Simulation summary

La3Os2O10 in C2/m | r2SCAN | volume per atom 13.2 Å³ per atom [measured: volume 13.17 Å³/atom (diffraction)]
Mg3Fe3P4O16 in P1, triclinic | r2SCAN | ΔEf -2.41 eV/atom
PdNa2S2 in Cmc2_1, orthorhombic | HSE06+D3 | ω_max(Γ) in HSE06 without LO-TO splitting 360 cm-1 | Raman scattering efficiency of the strongest peak above 50 cm⁻¹ (HSE06) 197.9 10⁻⁹ per cm and steradian | strongest-peak-to-total Raman area ratio A_peak/A_total (HSE06) 12 % | total Raman scattering efficiency above 50 cm⁻¹ (HSE06, LO modes excluded) 1615.9 10⁻⁹ per cm and steradian
NiO in Fm-3m | Boltzmann equation in r2SCAN+U | mean relative phonon linewidth at 300 K (r2SCAN+U) 1.3 %